Simulation summary

[revPBE0] orthorhombic Pb2SSe (Cmmm), Sn substitutional on Pb (SnPb) (next to 2 S and 4 Se), x_Sn = 12.5%: theoretical maximum gap around the Fermi energy = 1.176 eV, theoretical electronic gap between occupied and empty levels = 1.176 eV [lab value: undoped PbS0.5Se0.5 (alloy, Fm-3m): band gap 0.33 eV (300 K)]
[RS-DDH] rhombohedral La2YLuO6 (R3), neutral Y on the La site (YLa) (site 1 of 2), periodic cell with 30 atoms: theoretical maximum gap around the Fermi energy = 6.091 eV, theoretical electronic gap between occupied and empty levels = 6.091 eV
[DFT (r2SCAN)] rhombohedral Sc2InGaN4 (R3m), neutral N vacancy (VN) (next to 6 Sc), periodic cell with 32 atoms: theoretical maximum gap around the Fermi energy = 0.801 eV, theoretical electronic gap between occupied and empty levels = 0.000 eV
[DFT (r2SCAN)] triclinic In4Al2P5Sb (P1): theoretical maximum gap around the Fermi energy = 1.006 eV, theoretical electronic gap between occupied and empty levels = 1.006 eV
[hybrid DFT (HSE06)] rhombohedral KBr3 (R-3m), Te substitutional on Br (TeBr) (2-fold site), site fraction 1/24 (remark: doubtful: the run may have ended in a false, metastable or unconverged electronic or spin state): theoretical maximum gap around the Fermi energy = 1.283 eV, theoretical electronic gap between occupied and empty levels = 0.000 eV
[GAM] monoclinic InGaSSe (C2/m), P substitutional on S (PS), site fraction 1/6: theoretical maximum gap around the Fermi energy = 1.075 eV, theoretical electronic gap between occupied and empty levels = 0.000 eV
[hybrid DFT (HSE06)] orthorhombic NaAgN2O4 (Fdd2): theoretical maximum gap around the Fermi energy = 3.667 eV, theoretical electronic gap between occupied and empty levels = 3.667 eV
[DFT (PBEsol)] tetragonal CuAsO4 (I-4), Ag substitutional on Cu (AgCu), site fraction 1/4: theoretical maximum gap around the Fermi energy = 1.925 eV, theoretical electronic gap between occupied and empty levels = 0.673 eV
[HSE06+D3(BJ)] Ca2Bi2Se5 (P-3m1), As substituting for Se (next to 3 Bi), 20% As: theoretical maximum gap around the Fermi energy = 0.643 eV, theoretical electronic gap between occupied and empty levels = 0.000 eV
[HSEsol] trigonal NaLiZnO2 (P3m1), K substitutional on Na (KNa), site fraction 1/9: theoretical maximum gap around the Fermi energy = 3.297 eV, theoretical electronic gap between occupied and empty levels = 3.297 eV
[DD-r2SCANH] monoclinic BSF (P2_1/m): theoretical maximum gap around the Fermi energy = 5.374 eV, theoretical electronic gap between occupied and empty levels = 5.374 eV
[N12-SX] triclinic BiTaO4, Se substitutional on O (SeO) (site 3 of 8), site fraction 1/16: theoretical maximum gap around the Fermi energy = 3.307 eV, theoretical electronic gap between occupied and empty levels = 3.307 eV [lab value: undoped BiTaO4 (P-1): band gap 3.06 eV (powder, UV-vis diffuse reflectance)]
[mBJ] tetragonal MgAs2 (I4_122): theoretical maximum gap around the Fermi energy = 1.474 eV, theoretical electronic gap between occupied and empty levels = 1.474 eV
[hybrid DFT (HSE06)] hexagonal GeSb4Te7: theoretical maximum gap around the Fermi energy = 0.456 eV, theoretical electronic gap between occupied and empty levels = 0.456 eV [lab value: GeSb4Te7 (amorphous): optical gap 0.5 eV (film, optical transmission)]
[hybrid DFT (HSE06)] Sr2MnS2F2 (P-4m2), neutral Sr vacancy, 28-atom cell: theoretical maximum gap around the Fermi energy = 2.007 eV, theoretical electronic gap between occupied and empty levels = 0.000 eV
[hybrid DFT (HSE06)] Ti3GeO8 (P2): theoretical maximum gap around the Fermi energy = 3.768 eV, theoretical electronic gap between occupied and empty levels = 3.768 eV
[hybrid DFT (HSE06)] cinnabar-phase CdTe, Ni substitutional on Cd (NiCd), site fraction 1/12: theoretical maximum gap around the Fermi energy = 0.960 eV, theoretical electronic gap between occupied and empty levels = 0.960 eV, net magnetic moment of the simulation cell (spin only) = 2 μB, largest on-site spin moment = 1.468 μB [lab value: undoped CdTe (β, F-43m): band gap 1.44 eV (300 K)]
[HISS] monoclinic BiTe2 (C2/m): theoretical maximum gap around the Fermi energy = 1.038 eV, theoretical electronic gap between occupied and empty levels = 1.038 eV
[hybrid DFT (HSE06)] SnAt2, Al substitutional on Sn (AlSn) in a sheet, site fraction 1/12: theoretical maximum gap around the Fermi energy = 1.107 eV, theoretical electronic gap between occupied and empty levels = 0.877 eV, net magnetic moment of the simulation cell (spin only) = 1 μB, largest on-site spin moment = 0.266 μB
[hybrid DFT (HSE06)] rhombohedral MgCd6SeTe6 (R3m): theoretical maximum gap around the Fermi energy = 1.570 eV, theoretical electronic gap between occupied and empty levels = 1.570 eV
[DFT (r2SCAN)] monoclinic LuVO4 (C2/c): theoretical maximum gap around the Fermi energy = 2.942 eV, theoretical electronic gap between occupied and empty levels = 2.942 eV [lab value: LuVO4 (I41/amd): band gap 3.76 eV (optical absorption)]
[hybrid DFT (HSE06)] InAl2As2Sb (P3m1), Sn substituting for As (site 3 of 4), 1 in 12: theoretical maximum gap around the Fermi energy = 0.516 eV, theoretical electronic gap between occupied and empty levels = 0.000 eV
[hybrid DFT (HSE06)] KTl (Cmce), neutral O interstitial, 24-atom cell: theoretical maximum gap around the Fermi energy = 0.449 eV, theoretical electronic gap between occupied and empty levels = 0.449 eV
[hybrid DFT (HSE06)] In2GaAl3P6 (P3m1): theoretical maximum gap around the Fermi energy = 1.882 eV, theoretical electronic gap between occupied and empty levels = 1.882 eV
[DFT (r2SCAN)] orthorhombic Ba2VN3 (Cmce), As substitutional on N (As_{N}) (site 2 of 3), site fraction 1/12: theoretical maximum gap around the Fermi energy = 1.467 eV, theoretical electronic gap between occupied and empty levels = 1.467 eV
[hybrid DFT (HSE06)] orthorhombic TlCuHfSe3 (Cmcm), Cd substitutional on Tl (CdTl), x_Cd = 25% (remark: doubtful): theoretical maximum gap around the Fermi energy = 0.338 eV
[DFT (r2SCAN)] orthorhombic In2AlBP4 (Amm2), Zn substitutional on Al (ZnAl), site fraction 1/4: theoretical maximum gap around the Fermi energy = 0.498 eV, theoretical electronic gap between occupied and empty levels = 0.000 eV
[DFT (PBEsol)] rhombohedral Ba2PI (R-3m), neutral P on the I site (PI), periodic cell with 28 atoms: theoretical maximum gap around the Fermi energy = 1.024 eV, theoretical electronic gap between occupied and empty levels = 0.000 eV
[DFT-LDA] trigonal Mg5Zn3O8 (P3m1), Ca substitutional on Mg (CaMg) (site 1 of 5), site fraction 1/15: theoretical maximum gap around the Fermi energy = 1.755 eV, theoretical electronic gap between occupied and empty levels = 1.755 eV
[hybrid DFT (HSE06)] 3R-AgInO2, Cr substitutional on Ag (CrAg), x_Cr = 7.69% (remark: doubtful): theoretical maximum gap around the Fermi energy = 0.676 eV [lab value: undoped AgInO2 (α, delafossite, R-3m): band gap 1.9 eV]
[r2SCAN+rVV10] monoclinic ZrS3 (P2_1/m), Ti substitutional on Zr (TiZr), site fraction 1/8: theoretical maximum gap around the Fermi energy = 1.295 eV, theoretical electronic gap between occupied and empty levels = 1.295 eV [lab value: undoped ZrS3 (ZrSe3 type, P21/m): optical gap 2.2 eV (optical absorption)]
[DFT (r2SCAN)] triclinic PdO2F2 (P-1): theoretical maximum gap around the Fermi energy = 1.191 eV, theoretical electronic gap between occupied and empty levels = 1.191 eV